Calculated properties

When rhombohedral RuNiGe₄ in #166 (uniaxially strained by -1% along [112̄0]) is calculated with DFT-PBEsol, the c is 20.21 angstrom, the theoretical density is 7.835 g/cm^3, the mean nearest-neighbor separation is 2.465 angstrom, the minimum first-shell distance around Ni is 2.446 angstrom, the distance from nickel to the furthest atom in its first coordination sphere is 2.485 angstrom and the average transverse strain is 0.409 %.
When orthorhombic Mg₂ZnHgSTe₃ in #25 is calculated with GLLB-SC, the orientationally averaged effective hole mass (harmonic average) is 0.572 m0.
When monoclinic CuSn₃ in #12 (under 4 GPa pressure) is calculated with DFT-PBEsol, the calculated E_gap is 0.0 eV.
When monoclinic InGa₅P₃Sb₃ in #8 is calculated with DFT-PBE (remark: doubtful: it includes the strain energy of another functional's geometry), the E_form is -0.2 eV atom⁻¹.
When CrNbF6 in I4/mmm (+4.5% biaxial strain in the (001) plane) is calculated with PBE+U, the average volume per atom is 19 Å^3/atom. In the lab, unstrained CrNbF6 (I4/mmm) shows a volume of 16.22 Å³/atom (293 K, diffraction).
We ran PET-MAD-S 1.6 (machine-learned potential) on orthorhombic Sn₃SSe₂ in #63 and found that its average volume per atom is 27 Å^3/atom.
We ran DFT-PBEsol on orthorhombic Ag₂GeS₃ in #36 and found that its average volume per atom is 22 Å^3/atom. In the lab, it shows a volume of 22.06 Å³/atom (diffraction).
When A15 Mo₃Ga in #223 (+1% biaxial strain parallel to (001)) is calculated with DFT-PBE, the DOS near EF (about ±0.2 eV) is 0.483 states/eV per atom, the strain energy is 4.109 meV atom⁻¹ and the average of the two in-plane principal stresses (tension taken as positive) is 4.565 GPa.
We ran DFT-PBE on orthorhombic Ta₂WCN₂ in #38 (uniaxially strained by -3% along [010]) and found that its lattice parameter a is 2.914 angstrom, its lattice parameter b is 8.911 angstrom, its c is 5.254 angstrom, its theoretical density is 14.26 g/cm^3, its mean nearest-neighbor separation is 2.057 angstrom and its minimum first-shell distance around Ta is 2.168 angstrom.
When Ta3AlC2 in P63/mmc (+3% uniaxial strain along [0001], other dimensions held) is calculated with DFT-PBE, the DOS near EF (about ±0.4 eV) is 0.184 states/eV per atom.
When tetragonal SnCdO₂ in #99 is calculated with DFT (LDA) (remark: doubtful: the cell is unstable against strain in DFT), the C11 is 47.30 GPa, the C12 is 79.32 GPa, the C13 is 22.51 GPa, the C33 is 30.97 GPa and the C44 is -19.42 GPa.
We ran DFT (LDA) on TiSiC2 in P-4m2 and found that its average volume per atom is 11 Å^3/atom.
When monoclinic ordered Hg₀.₂₅Zn₀.₇₅S in #6 (+2% biaxial strain parallel to (010)) is calculated with DFT-PBEsol, the average volume per atom is 21 Å^3/atom.
We ran DFT-r2SCAN on rock salt cadmium telluride and found that its average volume per atom is 28 Å^3/atom. In the lab, CdTe (F-43m) shows a volume of 34.01 Å³/atom (diffraction).
When trigonal BeZnO₂ in #156 is calculated with DFT-PBE, the lattice parameter a is 2.971 angstrom, the c is 5.013 angstrom, the theoretical density is 4.609 g/cm^3 and the mean nearest-neighbor separation is 1.733 angstrom.
When tetragonal TiHfCN in #123 is calculated with MACE-MPA-0 (machine-learned potential), the bulk modulus K is 275 GPa.
We ran DFT-PBEsol on L10 FeNi (-1% biaxial strain parallel to (001)) and found that its lattice parameter a is 2.449 angstrom, its c is 3.558 angstrom, its theoretical density is 8.916 g/cm^3, its mean nearest-neighbor separation is 2.449 angstrom, its minimum first-shell distance around Fe is 2.449 angstrom and its distance from iron to the furthest atom in its first coordination sphere is 2.482 angstrom. In experiments on unstrained FeNi (P4/mmm), a = 2.533, c = 3.582 Å (diffraction). In experiments on unstrained FeNi (tetrataenite, P4/mmm), the density is 8.28 g/cm³.
When a freestanding sheet of Bi₂Sb₄Se₃Te₆ (under an in-plane biaxial strain of +2%) is calculated with DFT-PBE, the strain energy is 5.402 meV atom⁻¹ and the average in-plane stress (tensile positive) is 1.434 N/m.
We ran DFT-r2SCAN on tetragonal BaTiO3 in P4mm (-1% biaxial strain in the (100) plane) and found that its frequency of the lowest Γ-point optical mode (negative values denote imaginary frequencies) is -172.6 1/cm, its mean high-frequency relative permittivity is 5.532 and its static refractive index n(0) averaged over directions is 2.352. In experiments on unstrained BaTiO3 (P4mm), the electronic permittivity is 5.76 (approximate, square of visible refractive index 2.4) and the refractive index is 2.4 (average).
We ran DFT-r2SCAN on trigonal ordered AlP₀.₅As₀.₅ in #156 and found that its average volume per atom is 22 Å^3/atom.
We ran mBJ on NaCrO2 in C2/m (-3% biaxial strain in the (001) plane) (remark: doubtful) and found that its me* is 2.03 m0.
When cubic La₂CrNiO₆ in #225 is calculated with MACE-MPA-0 (machine-learned potential) (remark: without LO-TO splitting), the highest Γ-point phonon frequency is 593 1/cm.
We ran DFT (LDA) on hexagonal InB₂N₃ in #193 and found that its average volume per atom is 12 Å^3/atom.
We ran DFT-PBE on cubic ordered MgTe₀.₂₅Se₀.₇₅ in #215 and found that its calculated E_gap is 2.2 eV.